Mg2GeO4 (P-3m1, No. 164) | GGA-PBEsol (remark: without LO-TO splitting) | top optical phonon: 776 cm-1; vs expt.: Mg2GeO4 (Fd-3m): highest zone-centre phonon = 777 cm⁻¹ (powder, Raman)
L10 FeNi | LDA (VWN) | density of states within about 0.2 eV of the Fermi level: 0.685 states/eV per atom | mean Fermi velocity: 4.305 10⁵ m/s | spin polarisation near the Fermi level: -39.53 % | largest spin moment on one atom: 2.593 μB; vs expt.: FeNi (alloy, Fm-3m): ordered moment = 2.6 μB (for Fe, neutron diffuse scattering)